First-principles data

Co2Te3 (space group P-31c)
functional: r²SCAN+rVV10
shear modulus: 43 GPa
Young modulus: 107 GPa

FrAu (space group Pm-3m)
functional: r2SCAN
V/N: 41 Å3/atom

Sc4Co2Pd5Sn4 (space group P-42m)
functional: r2SCAN
net magnetization: 0.0 μ_B/atom

SrZrO3 (space group Pnma)
functional: r2SCAN
V/N: 14 Å3/atom
lab value: volume = 13.79 Å³/atom (diffraction)

indium manganite (space group R3m)
functional: r2SCAN
bulk modulus B: 190 GPa

Hf2MoO7 (space group P21/c)
functional: r²SCAN+rVV10
V/N: 12 Å3/atom

CoGaGe2 (space group P-3m1)
functional: r2SCAN
V/N: 16 Å3/atom

TiRu2O6 (space group P4_2/mnm)
functional: r²SCAN+U
calculated band gap: 0.2 eV

NiAl2O3(O2) (space group C2/c)
functional: r²SCAN+U
V/N: 9 Å3/atom

MnRhAl2 (213) (space group I4/mmm)
functional: PBEsol
work function Φ: 4.4 eV

InMoO3 (space group R-3), start: HSE06
functional: spin-polarised G0W0@HSE06 (with r²SCAN+U's spin-orbit coupling added)
G0W0(HSE06) quasiparticle gap including SOC: 2.33 eV
splitting between majority- and minority-spin CBMs (HSE06-based G0W0, SOC included): 0.00 eV
offset of the lowest unoccupied d level above the conduction band edge from HSE06-based G₀W₀ including spin-orbit coupling: 1.27 eV

TiSiOF6 (space group P2_1)
functional: r²SCAN+rVV10
formation energy: -3.5 eV/atom

Cr5VO10 (space group P1)
functional: r²SCAN+U
V/N: 10 Å3/atom

Co4Si7 (01-15) (space group R-3m), no spin
functional: r2SCAN
surface energy γ: 1.6 J m⁻²

CaTa2Ni4 (space group C2/m)
functional: r2SCAN
remark: the magnetic order is undecided
net magnetization: 0.0 μ_B/atom

TiMn2 (space group P6_3/mmc)
functional: PBEsol
V/N: 12 Å3/atom
lab value: volume = 13.38 Å³/atom (diffraction)

CoSnWO6 (space group P-42_1m)
functional: r²SCAN+U+rVV10
remark: the magnetic order is undecided
net magnetization: 0.3 μ_B/atom

BiNiO2F (space group Imma)
functional: r²SCAN+rVV10
D_calc: 8.58 g/cm3
energy relative to competing phases: 45 meV atom⁻¹
E_coh: 4.46 eV/atom

Zn6SbAs3 (space group Ia-3)
functional: HSE06+D3
V/N: 21 Å3/atom

Mg2NiB2 (space group P4/mbm)
functional: r2SCAN
shear modulus: 87.8 GPa
Young modulus: 213 GPa

epsilon-Fe3Ge
functional: r2SCAN
D_calc: 8.13 g/cm3
energy relative to competing phases: 37 meV atom⁻¹
E_coh: 4.51 eV/atom
D(EF): 0.53 per eV per atom

manganese disulfide (space group Pa-3)
functional: LDA
largest atomic magnetic moment: 0.98 μ_B
net magnetization: 0.30 T
Fermi-level spin polarization magnitude: 99 %
E(lowest non-FM order) − E(FM): 22 meV per magnetic atom
lab value: MnS2 (pyrite, Pa-3): ordered moment = 5 μB (for Mn)

CoCu2GeAs3 (space group P2/c)
functional: r²SCAN+rVV10
formation energy: 0.1 eV/atom

NiCo2SnO6 (space group P-1)
functional: r²SCAN+U+rVV10
largest atomic magnetic moment: 1.66 μ_B
net magnetization: 0.00 T
E(lowest non-FM order) − E(FM): -7 meV per magnetic atom

MnFe2IrO6 (space group Ibca)
functional: r²SCAN+U
calculated band gap: 0.2 eV

CrCoNiCuH4 (space group I-4m2)
functional: r2SCAN
shear modulus: 55 GPa
Young modulus: 148 GPa

Ta3V5Ru16ZnSi7 (space group I-4m2), double counting: fixed, bands: r2scan, kelvin: 600
functional: r²SCAN+DMFT at 600 K with a fixed double counting
proportion of states on the magnetic ions at the poorer edge of the DMFT band gap, defined as 0 if the gap is absent or set by a broad band: 0.00 %

VRuRhIr (space group Pmmm)
functional: r2SCAN
formation energy: -0.4 eV/atom

BPO4 (space group F-43m)
functional: HSE06
V/N: 13 Å3/atom
lab value: BPO4 (P3121): volume = 9.48 Å³/atom (diffraction)

Ta3Ni2Ga (space group Cmcm)
functional: r2SCAN
formation energy: -0.3 eV/atom

ScCo2Tl (space group Pmma)
functional: PBEsol
formation energy: -0.2 eV/atom

AgFeO(SeO3) (space group P2_1/c)
functional: r²SCAN+U+rVV10
net magnetization: 0.0 μ_B/atom